C6H10INO2 (P-1): calculated and measured properties

### Volume
| source | value | notes |
|---|---|---|
| r²SCAN+D3(BJ) | 9.937 Å³/atom | calculated |
| HSE06+D3 | 10.15 Å³/atom | calculated |
| PET-OMat-S+D3(BJ) (machine-learned potential) | 9.839 Å³/atom | calculated |
| HSE06+D3(BJ) | 10.01 Å³/atom | calculated |
| r²SCAN+rVV10 | 9.79 Å³/atom | calculated |
| lab | 10.57 Å³/atom | 293 K, diffraction |